## Ba4CaCr5O15 in P4/m
PBE+U results
maximum spin magnetic moment on a single atom: 2.660 μB

## AgVF6 in P4_2nm
PBE+U results
maximum spin magnetic moment on a single atom: 0.000 μB

## MnFeC2O6 in R-3
DFT (PBE) results
maximum spin magnetic moment on a single atom: 4.223 μB

## Ag2NiV3O8 in R-3m
PBE+U results
maximum spin magnetic moment on a single atom: 1.770 μB

## GeNi2O4 in Fd-3m
revTPSS results
maximum spin magnetic moment on a single atom: 1.585 μB
observed: ordered moment 2.2 μB (spinel, for Ni, neutron diffraction)

## FeCo3Pt2 in P3m1
DFT (PBEsol) results
maximum spin magnetic moment on a single atom: 2.821 μB

## KNi4In2 in I4/mcm
DFT (PBE) results
maximum spin magnetic moment on a single atom: 0.000 μB

## Ti4Ru5Ni in P4/mmm
optB88-vdW results
remark: doubtful
maximum spin magnetic moment on a single atom: 0.232 μB

## Mn2Sn2O7 in Fd-3m
DFT (r2SCAN) results
maximum spin magnetic moment on a single atom: 4.220 μB

## BaMnSbBi in I4/mmm
PBE+U results
maximum spin magnetic moment on a single atom: 4.393 μB

## Li3SbNi2O6 in C2/c
LDA+U results
maximum spin magnetic moment on a single atom: 1.639 μB
observed: Li3SbNi2O6 (C2/m): ordered moment 1.62 μB (for Ni, low-temperature neutron powder diffraction)

## hexagonal MnTe, +1.6% biaxial strain in the (0001) plane
hybrid DFT (HSE06) results
maximum spin magnetic moment on a single atom: 4.408 μB
observed: unstrained MnTe (NiAs type, P63/mmc): ordered moment 5 μB (for Mn)

## maricite NaMnPO4 in Pnma, -1% biaxial strain in the (100) plane
DFT (r2SCAN) results
remark: not the ground state
maximum spin magnetic moment on a single atom: 4.199 μB
E(ε) − E(0): 1.049 meV atom⁻¹
direction-averaged in-plane stress σ_ip (positive for tension): -1.431 GPa

## Co3TeO6 in R3
DFT (r2SCAN) results
remark: not the ground state
maximum spin magnetic moment on a single atom: 2.537 μB
observed: ordered moment 2.87 μB (for Co, 1.5 K, neutron powder diffraction)

## LaBi2FeO6 in R3, at 5 GPa
DFT (LDA) results
maximum spin magnetic moment on a single atom: 4.061 μB

## CdMnSe2 in C2/m, -1% biaxial strain in the (010) plane
DFT (PBE) results
maximum spin magnetic moment on a single atom: 4.566 μB

## Ba3Mn2O8 in R-3m
DFT (PBEsol) results
maximum spin magnetic moment on a single atom: 1.573 μB

## CrAlO2Cl2 in Pmm2, +3% uniaxial strain along [010]
LDA+U results
maximum spin magnetic moment on a single atom: 2.894 μB
E(ε) − E(0): 9.011 meV atom⁻¹
uniaxial tensile stress (negative in compression): 6.386 GPa

## CrNbO4 in Cmcm
DFT (r2SCAN) results
remark: not the ground state
maximum spin magnetic moment on a single atom: 2.844 μB

## AgPbCr2F9 in C2/c
DFT (r2SCAN) results
maximum spin magnetic moment on a single atom: 2.870 μB

## CoBr2, atomically thin sheet
PW91 results
maximum spin magnetic moment on a single atom: 2.409 μB

## A-type Gd2O3, +2% biaxial strain in the (0001) plane, other dimensions held
WC results
maximum spin magnetic moment on a single atom: 7.010 μB

## RbFeSi3O8 in C2
DFT (r2SCAN) results
maximum spin magnetic moment on a single atom: 4.080 μB

## NbNiSi in Pnma
DFT (PBE) results
maximum spin magnetic moment on a single atom: 0.000 μB